Simulation summary

formula	space group	case	method	theoretical band-gap energy [eV]	experimental value
monoclinic ZnTeO4	P2/c	external pressure of 4 GPa	PBEsol	0.8	-
half-Heusler YPdSb	-	-	TPSS	0.2	-
wurtzite CdSe	P6_3mc	-	LDA (VWN)	0.3	band gap 1.74 eV (α, 298 K)
monoclinic Sr4SbAs3H4	Cm	-	ωB97X	5.2	-
tetragonal Cs2CaH2F2	I4/mmm	external pressure of 1 GPa	PBE0+SOC	5.3	-
rhombohedral MgCdZn5Se7	R3m	-	HSE06	2.1	-
tetragonal ordered K0.5Na1.5Te	P-4m2	-	AM05	2.1	-
hexagonal AlSe	P6_3/mmc	-	r2SCAN+D3(BJ)	0.0	-
rhombohedral InGaZnO4	R3m	external pressure of 5 GPa	DD-r2SCANH	4.2	InGaZnO4 (R-3m) at ambient pressure: band gap 3.27 eV (powder, optical gap)
tetragonal LiZnPO4	I-4	+0.5% strain applied along the [100] axis	DD-r2SCANH	8.7	-
Sc3Sb2Se	Immm	-3.6% uniaxial strain along [100]	r²SCAN	0.0	-
GaAl2N3	P-3m1	+2% uniaxial strain along [11-20], other dimensions held	HSE06	3.9	GaAl2N3 (alloy, P63mc): band gap 4.87 eV (film, optical transmittance and reflectance)
monoclinic Sr2BiNbO6	C2/m	keeping the Ba2BiNbO6 lattice	DD-RSH-CAM	3.8	-
rhombohedral ordered Sc0.5Al0.5N	R-3m	-	PBE0	2.6	-
monoclinic ordered Mg0.2Zn0.8Se0.6Te0.4	Cm	+2% biaxial (001) strain at constant perpendicular cell length	HSE12s	2.2	-
alpha-SrSiO3	C2/c	-	HSE06	6.4	-